Simulation summary

Mg2Cd2S3Te (R3m) / vdW-DF3-opt2 / mean atomic volume: 26.6 A^3/atom
Cu₂CdGeTe₂Se₂ (C2, No. 5) / PBE0 / mean atomic volume: 26.0 A^3/atom
CdHg₂Zn₂Se₅ (R3m, No. 160), +1.2% biaxial strain in the (0001) plane / HISS+SOC / mean atomic volume: 26.5 A^3/atom
Mg3CdTeS3 (R3m) / SCAN+rVV10 / mean atomic volume: 25.3 A^3/atom
ordered Hg₀.₅Zn₀.₅S (I-42d, No. 122), at 4.5 GPa / GAM / mean atomic volume: 22.4 A^3/atom
AlB2PAs2 (Imm2), at 15 GPa / PET-MAD-S 1.6 (machine-learned potential) / mean atomic volume: 14.1 A^3/atom
GeSbAs2 (Cm) / PBEsol / mean atomic volume: 22.5 A^3/atom
TaSn₂ (I4/mcm, No. 140) / HSE06 / mean atomic volume: 22.1 A^3/atom [measured: TaSn2 (Fddd): volume = 22.04 Å³/atom (diffraction)]
Pd₃In (Immm, No. 71) / r2SCAN-L / mean atomic volume: 16.4 A^3/atom
AgCd₂GaO₄ (Pmn2₁, No. 31) / SG4 / mean atomic volume: 14.8 A^3/atom
Li3YAs2 (P-3m1) / vdW-DF2 / mean atomic volume: 18.6 A^3/atom
Mg₂AuCu₃ (R-3m, No. 166) / SevenNet-0 (machine-learned potential) / mean atomic volume: 15.6 A^3/atom
Ga₂AlBP₄ (P3m1, No. 156), -1.5% biaxial strain in the (10-10) plane / PBEsol / mean atomic volume: 17.6 A^3/atom
Ta3Nb5AlGaGe2 (P1) / HSE06 / mean atomic volume: 16.9 A^3/atom
BeSiB (F-43m, No. 216) / PBEsol / mean atomic volume: 9.7 A^3/atom
Sc₂Si (P6₃/mmc, No. 194) / HSE06 / mean atomic volume: 19.0 A^3/atom